compound	space group	system	theory	remark	result	experimental value
rhombohedral As7 B3 Ga4	No. 160	-	DFT-LDA	doubtful: the gap is so narrow that the bands may be inverted	hole mass (harmonic mean over directions) 0.124 m_e	-
triclinic Ge3 Si4 Sn1	No. 1	-	DFT (PBEsol)	-	calculated band gap 0.39 eV	-
L21 Co₂FeAl	-	-1.2% uniaxial strain along [001]	DFT (PBEsol)	-	volume 11.1 Å³/atom	-
orthorhombic Ba2 Zn1	No. 38	on the lattice of Ba2Au	DFT (PBEsol)	-	density of states within about 0.2 eV of the Fermi level 0.923 states/eV per atom; mean Fermi velocity 2.573 10⁵ m/s; Drude plasma energy (mean over directions) 2.166 eV; resistivity times mean free path, ρλ (mean over directions) 33.55 10⁻¹⁶ Ω m²	-
Na2CdCl4	Cmmm	on the lattice of Na2MgCl4	r2SCAN meta-GGA	without LO-TO splitting	highest zone-center phonon 228 cm-1	-
monoclinic Al1 B1 N2	No. 6	at 10 GPa	HSE06 hybrid DFT	-	calculated band gap 4.44 eV	-
orthorhombic Ir1 Ni1	No. 59	-	MACE-MPA-0 (machine-learned potential)	-	bulk modulus 285 GPa	-
tetragonal La1 Sn2 Y1	No. 123	-	PET-OMat-S (machine-learned potential)	-	elastic constant C11 41.62 GPa; elastic constant C12 91.54 GPa; elastic constant C13 36.62 GPa; elastic constant C33 92.14 GPa; elastic constant C44 11.59 GPa	-
hexagonal Al3 Mg3 Rh1 Si2	No. 189	-	TM	-	formation energy -0.33 eV/atom	-
monoclinic Pt1 Te5	No. 10	-	r2SCAN meta-GGA	-	formation energy -0.17 eV/atom	-
1T-PtS2	P-3m1	-3% biaxial strain in the (10-10) plane	optB88-vdW	-	lowest optical phonon at the zone centre (negative if imaginary) 286.1 cm⁻¹	-
cubic Mg3 Y1	No. 221	-	HSE12	-	volume 25.5 Å³/atom	-
tetragonal As4 Ge2 Hg1 Mg1	No. 82	-	DFT (PBEsol)	-	bulk modulus 58 GPa	-
monoclinic Al1 Ga4 N3 P1 Sb1	No. 8	-	PET-MAD-S 1.6 (machine-learned potential)	-	elastic Debye temperature 447.3 K	-
monoclinic In1 Lu1 Nb2 O8	No. 8	-	WC	doubtful	hole mass (harmonic mean over directions) 3.687 m_e	-
trigonal Mg1 O3 Zn2	No. 156	-	HSE06@PBE	-	calculated smallest direct gap 3.055 eV	Mg1 O3 Zn2 (alloy, P63mc): band gap = 3.99 eV (film, optical transmission)